DFT results

Calculations on the neutral V_Al defect (next to 1 P and 3 Sb) in rhombohedral Al2PSb (R3m) (28-site supercell) with vdW-DF-cx yield a calculated energy gap between occupied and unoccupied states of 0.000 eV.
Calculations on the (100) facet of monoclinic iron cobalt silicide FeCoSi2 (P21) (thickness t = 4.4 Å) with HSE03 yield a largest single-site spin moment (m_max) of 2.586 Bohr magnetons.
With r2SCAN, we obtain for cubic intermetallic Co3Ag (Pm-3m) (remark: doubtful: it includes the strain energy of another functional's geometry) a mixing energy relative to Ag and Co in the Fm-3m structure of 323.8 meV per atom.
Calculations on the (11-20) facet of rhombohedral cobalt nickel silicide CoNiSi4 (R-3m) (thickness t = 3.8 Å) with r2SCAN yield a surface energy per unit area of 1.7 J/m^2.
Calculations on tetragonal Mg4Ir10CoNiB4 (P4/m) with PET-OMat-S (machine-learned potential) yield an isotropic aggregate VS of 2.571 km s⁻¹ and an elastic Debye temperature θD of 365.2 K.
Calculations on ScInAl2O6 (R3) with HSEsol yield a calculated electronic band gap of 5.2 eV.
With PBE, we obtain for the (001) surface of ε-Ti2N (P42/mnm) (6.0 Å film) a WF of 2.9 eV.
Measurements on Mo2S3Se (alloy, P63/mmc) find an optical gap of 1.79 eV (1 layer, photoluminescence). Calculations on trigonal Mo2S3Se (P-3m1) with HSE06@PBE yield a calculated largest Eg near the Fermi energy of 0.939 eV and a calculated energy gap between occupied and unoccupied states of 0.939 eV.